DFT-PBEsol gives a neutral Hf vacancy (14-fold site) in Hf6RuGa2 in P-62m (27-atom cell) a density of states N(E) averaged over approximately EF ± 0.4 eV of 0.925 states/eV per atom.
r2SCAN+D3(BJ) gives aluminum-site cadmium in CuAlSTe in I212121 (1 in 8) an energy of substitution of 1.04 eV.
PBEsol0 gives Lu2MnSe4 in I41/amd a calculated largest energy gap near the Fermi level of 2.270 eV, a calculated highest occupied to lowest unoccupied eigenvalue gap of 2.270 eV and a largest single-site spin moment (m_max) of 4.550 μ_B.
DFT-PBEsol predicts that the (110) surface of Hf2VC3 in I4/mmm (9.0 Å film) has an electron work function of 3.86 eV.
DFT-r2SCAN gives Au2Ni3Sn2 in R-3m an a-axis length of 4.320 Å, a c-axis lattice parameter of 20.40 Å, a volumetric mass density of 12.20 g/cm3, a mean distance to the closest neighbouring atom of 2.585 Å and a shortest interatomic distance d_min of 2.503 Å.
DFT-PBEsol predicts that NbCo6Al5 in Cmmm has a min. optical phonon freq. at Γ (imag. as negative) of 148.1 cm^-1.
r2SCAN+SOC predicts that a neutral H interstitial in ScSeS in C2/m (36-atom cell, from the pure elements) (remark: doubtful: it includes the strain energy of another functional's geometry) has a formation enthalpy of 1.13 eV.
TM predicts that tin-site indium (site 1 of 4) in ordered SnS0.5Se1.5 in P3m1 (1 in 12) has a calculated highest occupied to lowest unoccupied eigenvalue gap of 0.000 eV.
DFT-r2SCAN predicts that the (010) face of Hg3S2Se in Cmc21 (7.3 Å film) has a mean distance to the closest neighbouring atom of 2.511 Å, a separation of the film's two opposite outermost atomic planes of 5.478 Å and a shortest interatomic distance d_min of 2.438 Å.
DFT-r2SCAN gives the (100) face of TlAsSe3 in P21 (19.1 Å film) a VBM depth below vacuum of 4.86 eV.
SevenNet-0 (machine-learned potential) predicts that the (110) face of Fe3CoNi in P4mm (3.5 Å film) has a surface energy per unit area of 1.74 J/m2.
MN12-L gives TaAg3 in P4/mmm an optical reflectivity at a wavelength of 589 nm of 58.62 %, an optical constant n at 589 nm of 2.833, an extinction coefficient at 589 nm of 3.563, an optical constant n at 193 nm of 1.187 and an extinction coefficient at 193 nm of 1.798.
r2SCAN+SOC predicts that the (10-10) surface of TaMoAs2 in P-3m1 (11.5 Å film) has an electron work function of 4.64 eV.
DFT-PBEsol predicts that the (10-10) face of Mn3Rh2Pt in P-3m1 (3.7 Å film) has an electron work function of 4.51 eV.
OFR2 gives the (11-20) face of NiAuSnSb in P3m1 (6.2 Å film) (remark: doubtful: it includes the strain energy of another functional's geometry) a surface energy per unit area of 0.95 J/m2.
r2SCAN+D3(BJ) predicts that ZrSn2S5Se in Cm (remark: doubtful) has a reciprocal of the direction-averaged inverse hole effective mass of 0.415 m₀.
HISS gives WMo2S3Te3 in Cm (remark: doubtful) an electron effective mass of 0.50 m₀.
r2SCAN+D3(BJ) gives an ultrathin sheet of TaV3Te8 in R-3m (1 layer) an electron work function of 4.84 eV.
optPBE-vdW predicts that silicon-site arsenic in ilmenite-type zinc metasilicate (1 in 8) has an energy of substitution of 5.93 eV.
DFT-r2SCAN predicts that HfZr2AlN in Cmcm has a polycrystalline shear wave velocity of 3.572 km s⁻¹ and a Debye temperature (elastic) of 456.2 K.
DFT-r2SCAN predicts that Li4ZrTiO6 in C2 (remark: doubtful) has a reciprocal of the direction-averaged inverse hole effective mass of 1.297 m₀.
DFT-r2SCAN gives the (11-20) face of HgZnSeTe in P3m1 (8.6 Å film) an electron affinity (EA) of 4.15 eV.
DFT (LDA) predicts that hafnium-site titanium in HfNbWC3 in P3m1 (1 in 4) (remark: doubtful: the cells may differ in a second way, such as a distortion that only some of them made, so their differences needn't come from the stated change) has an energy of substitution of -0.06 eV.
DFT (LDA) gives Ag substituting for Al (next to 8 Al and 4 Ti) in TiAl2 in I41/amd (1 in 16) a density of states N(E) averaged over approximately EF ± 0.4 eV of 0.475 states/eV per atom.
Measurements on LaMnO3 (orthorhombic, Pnma) find an ordered moment of 3.7 μB (for Mn, 4.2 K). r2SCAN+rVV10 predicts that LaMnO3 in R-3c has a largest single-site spin moment (m_max) of 3.554 μ_B.
DFT-r2SCAN predicts that a neutral hafnium vacancy in HfZrMoRh in P4mm (32-atom cell, from the pure elements) has a formation enthalpy of 4.43 eV.
MS0 gives indium-site gallium (next to 8 In and 4 Sn) in In3Sn4 in I4/mmm (1 in 15) (remark: doubtful: it includes the strain energy of another functional's geometry) an energy of substitution of 0.14 eV.
DFT-PBEsol gives a neutral strontium vacancy (9-fold site) in Ruddlesden-Popper Sr3Mn2O7 (48-atom cell) (remark: not the ground state) a density of states N(E) averaged over approximately EF ± 0.4 eV of 0.477 states/eV per atom, a degree of spin polarisation around EF of 83.66 %, a total magnetization of the cell of 22 μ_B and a largest single-site spin moment (m_max) of 2.250 μ_B.
BEEF-vdW gives a neutral barium vacancy (next to 4 Au and 3 Cu) in Ba2AuCu in Pmc21 (32-atom cell) a density of states N(E) averaged over approximately EF ± 0.4 eV of 0.675 states/eV per atom.
In the lab, MgGeN2 (Pna21) shows a band gap of 4.28 eV (film, optical transmittance). DFT-HSE06 predicts that germanium-site cobalt in orthorhombic magnesium germanium nitride (1 in 8) has a calculated largest energy gap near the Fermi level of 2.378 eV, a calculated highest occupied to lowest unoccupied eigenvalue gap of 2.378 eV, a total magnetization of the cell of 5 μ_B and a largest single-site spin moment (m_max) of 3.068 μ_B.
TASK gives the (010) face of YWN3 in Pmc21 (11.8 Å film) a calculated minimum direct band gap of 2.435 eV.
PBEsol+U gives neutral sulfur on the nickel site (site 1 of 2) in tavorite-type LiNiSO4F (32-atom cell) a total magnetization of the cell of 0.000 μ_B and a largest single-site spin moment (m_max) of 1.785 μ_B.